Crystal & Symmetry & Case & Functional & Result & measured \\
\hline
ordered LiGa$_{0.5}$Al$_{0.5}$O$_{2}$ & C222$_{1}$, No. 20 & Ag-for-Li substitution (AgLi) (site 1 of 2), 1 in 8 & DFT-PBEsol & a-axis length 7.492 angstrom; b 7.445 angstrom; c lattice constant 6.422 angstrom; average distance from the impurity site to the 4 nearest atoms 2.288 angstrom; per-atom volume change ΔV/V$_{0}$ 3.423 % & - \\
SrZrO$_{3}$ (SZO) & Imma, No. 74 & - & DFT-PBEsol & a-axis length 5.801 angstrom; b 8.145 angstrom; c lattice constant 5.821 angstrom; D$_{calc}$ 5.477 g/cm3; average nearest-neighbor distance 2.170 angstrom; average nearest-neighbor distance around Sr (CN = 5) 2.580 angstrom & SrZrO3 (Pnma): density = 5.48 g/cm³ \\
YSc$_{2}$InAlN$_{5}$ & Imm2, No. 44 & - & DFT-r2SCAN & a-axis length 3.180 angstrom; b 4.615 angstrom; c lattice constant 16.06 angstrom; D$_{calc}$ 5.506 g/cm3; average nearest-neighbor distance 2.203 angstrom; min. internuclear distance 2.111 angstrom & - \\
WMo2ReS8 & Pmm2 & - & r²SCAN+D3(BJ) & a-axis length 3.164 angstrom; b 12.31 angstrom; c lattice constant 5.500 angstrom & - \\
GaAl3O6 & R3 & Si substituting for Al (site 3 of 3), 1 in 12 & DFT (LDA) & a-axis length 4.814 angstrom; c lattice constant 13.05 angstrom; average distance from the impurity site to the 6 nearest atoms 1.816 angstrom; per-atom volume change ΔV/V$_{0}$ 1.073 % & - \\
BeSiP$_{2}$ & - & (11$\bar{2}$0) thin film, about 11 Å thick (on the ordered crystal's own axes) & DFT-PBEsol & a-axis length 6.208 angstrom; b 6.244 angstrom; average nearest-neighbor distance 2.151 angstrom; vertical distance between the top and bottom atoms 9.658 angstrom & - \\
iridium nickel germanide (IrNiGe$_{2}$) & Pmn2$_{1}$, No. 31 & - & DFT-PBE & a-axis length 3.626 angstrom; b 5.387 angstrom; c lattice constant 6.132 angstrom; D$_{calc}$ 10.98 g/cm3; average nearest-neighbor distance 2.428 angstrom; min. internuclear distance 2.427 angstrom & - \\
ordered Hf$_{0.5}$Ti$_{0.5}$O$_{2}$ & P2$_{1}$2$_{1}$2, No. 18 & - & DFT-PBEsol & a-axis length 4.693 angstrom; b 5.062 angstrom; c lattice constant 5.608 angstrom; D$_{calc}$ 7.238 g/cm3; average nearest-neighbor distance 1.951 angstrom; min. internuclear distance 1.894 angstrom & Hf0.5Ti0.5O2 (Pbcn): density = 7.21 g/cm³ \\
magnesium manganese oxide (MgMnO$_{2}$) & C2/m, No. 12 & - & DFT-r2SCAN & a-axis length 5.231 angstrom; b 3.049 angstrom; c lattice constant 5.326 angstrom & - \\
indium aluminum phosphide (In$_{2}$AlP$_{3}$) & P3m1, No. 156 & - & DFT-PBEsol & a-axis length 4.058 angstrom; c lattice constant 9.949 angstrom; D$_{calc}$ 4.090 g/cm3; average nearest-neighbor distance 2.449 angstrom; min. internuclear distance 2.356 angstrom & - \\
ordered W$_{0.75}$Mo$_{0.25}$B$_{2}$ & P3m1, No. 156 & O-for-B substitution (OB) (site 6 of 8), 12.5% O & DFT-PBE & a-axis length 3.019 angstrom; average distance from the impurity site to the 3 nearest atoms 2.091 angstrom & - \\
ordered GaAs$_{0.5}$Sb$_{0.5}$ & P3m1, No. 156 & - & DFT-PBE & a-axis length 4.224 angstrom; c lattice constant 6.960 angstrom & - \\
Zn$_{2}$SiO$_{4}$ (zinc silicate) & Pbam, No. 55 & - & DFT-r2SCAN & a-axis length 4.926 angstrom; b 9.319 angstrom; c lattice constant 2.773 angstrom; D$_{calc}$ 5.813 g/cm3; average nearest-neighbor distance 1.850 angstrom; min. internuclear distance 1.793 angstrom & Zn2SiO4 (willemite, R-3): density = 4 g/cm³ (specific gravity of mineral) \\
rock-salt ZrN & Fm-3m & C substituting for N, 1 in 16 & DFT-PBEsol & a-axis length 4.562 angstrom; average distance from the impurity site to the 6 nearest atoms 2.270 angstrom; per-atom volume change ΔV/V$_{0}$ 0.497 % & - \\
TeSe$_{5}$ & P1, No. 1 & - & DFT-PBE & a-axis length 4.516 angstrom; b 6.830 angstrom; c lattice constant 6.846 angstrom & - \\
palladium cadmium arsenide (Pd$_{5}$CdAs) & P4/mmm, No. 123 & Si-for-As substitution (SiAs), 1 in 4 & DFT-r2SCAN & a-axis length 4.007 angstrom; c lattice constant 7.012 angstrom; average distance from the impurity site to the 8 nearest atoms 2.443 angstrom; per-atom volume change ΔV/V$_{0}$ -0.773 % & - \\
MoSeTe & P6$_{3}$mc, No. 186 & - & rev-vdW-DF2 & a-axis length 3.418 angstrom; c lattice constant 13.49 angstrom; D$_{calc}$ 7.357 g/cm3; average nearest-neighbor distance 2.610 angstrom; mean layer spacing 6.747 angstrom & - \\
ordered W$_{0.5}$Mo$_{0.5}$S$_{1.5}$Te$_{0.5}$ & P3m1, No. 156 & Cl-for-Te substitution (ClTe), 1 in 4 & PBE+D3(BJ) & a-axis length 3.200 angstrom; c lattice constant 12.57 angstrom; average distance from the impurity site to the 3 nearest atoms 2.481 angstrom; per-atom volume change ΔV/V$_{0}$ -1.426 % & - \\
YH3O3 & P63 & Ca substituting for Y, 1 in 4 & DFT-PBEsol & a-axis length 6.209 angstrom; c lattice constant 3.504 angstrom; average distance from the impurity site to the 12 nearest atoms 2.496 angstrom; per-atom volume change ΔV/V$_{0}$ 0.649 % & - \\
zinc-blende gallium antimonide & - & - & DFT-PBEsol & a-axis length 6.112 angstrom & a = 6.096 Å (zincblende, 298 K) \\
rock-salt SmO & - & La-for-Sm substitution (LaSm), 25% La & DFT-PBEsol & a-axis length 4.986 angstrom; average distance from the impurity site to the 6 nearest atoms 2.493 angstrom; per-atom volume change ΔV/V$_{0}$ 2.607 % & - \\
SiC (silicon carbide) & R3m, No. 160 & under +2% of biaxial strain in the (111) plane & DFT-PBEsol & a-axis length 3.144 angstrom; c lattice constant 7.519 angstrom & - \\
2H-tungsten diselenide & - & Cl-for-Se substitution (ClSe), 1 in 16 & PBE+D3(BJ) & a-axis length 3.261 angstrom & - \\
ordered BaZr$_{0.5}$Ti$_{0.5}$O$_{3}$ & P4mm, No. 99 & N-for-O substitution (NO) (next to 1 Ti and 1 Zr), 16.7% N & DFT-PBE & a-axis length 5.849 angstrom; c lattice constant 4.276 angstrom; average distance from the impurity site to the 2 nearest atoms 2.119 angstrom; per-atom volume change ΔV/V$_{0}$ 2.005 % & - \\
titanium nickel silicide (TiNiSi$_{2}$) & P4/mmm, No. 123 & Pd-for-Ni substitution (PdNi), 25% Pd & DFT (LDA) & a-axis length 3.806 angstrom; c lattice constant 3.466 angstrom; average distance from the impurity site to the 12 nearest atoms 2.670 angstrom; per-atom volume change ΔV/V$_{0}$ 3.085 % & - \\
ordered Sn$_{0.2}$Si$_{0.8}$C & R3m, No. 160 & N-for-C substitution (NC) (site 3 of 5), 1 in 20 & DFT (LDA) & a-axis length 3.159 angstrom; c lattice constant 38.96 angstrom; average distance from the impurity site to the 3 nearest atoms 1.932 angstrom; per-atom volume change ΔV/V$_{0}$ -0.148 % & - \\
HfSi (hafnium monosilicide) & - & (100) thin film, about 10 Å thick & DFT-PBEsol & a-axis length 3.758 angstrom; b 5.201 angstrom; average nearest-neighbor distance 2.539 angstrom; vertical distance between the top and bottom atoms 8.636 angstrom & - \\
SrHfO$_{3}$ (strontium hafnate) & Pnma, No. 62 & P-for-O substitution (PO) (site 2 of 2), 4.17% P & DFT-PBEsol & a-axis length 5.749 angstrom; b 8.406 angstrom; c lattice constant 5.749 angstrom; average distance from the impurity site to the 2 nearest atoms 2.443 angstrom; per-atom volume change ΔV/V$_{0}$ 3.535 % & - \\
Co-Ni compound CoNi & R$\bar{3}$m, No. 166 & - & DFT-r2SCAN & a-axis length 2.450 angstrom; c lattice constant 12.21 angstrom & - \\
MgLa2Ni2 & P4/mbm & Zn substituting for Ni, 12.5% Zn & DFT-PBEsol & a-axis length 7.598 angstrom; c lattice constant 3.835 angstrom; mean distance between the dopant and the closest atom 2.560 angstrom; per-atom volume change ΔV/V$_{0}$ 2.193 % & - \\
B2 CoAl & Pm-3m & Ga substituting for Al, 1 in 16 & DFT-PBEsol & a-axis length 2.824 angstrom; average distance from the impurity site to the 8 nearest atoms 2.444 angstrom; per-atom volume change ΔV/V$_{0}$ 0.097 % & - \\
monoclinic lithium carbonate & - & - & DFT-PBEsol & a-axis length 8.353 angstrom; b 4.990 angstrom; c lattice constant 6.138 angstrom; D$_{calc}$ 2.108 g/cm3; average nearest-neighbor distance 1.492 angstrom; angle β between the conventional lattice vectors a and c 114.5 deg & a = 8.345, b = 4.975, c = 6.16 Å (4 K, neutron powder diffraction, on the paper's own axes), density = 2.11 g/cm³ (273 K) \\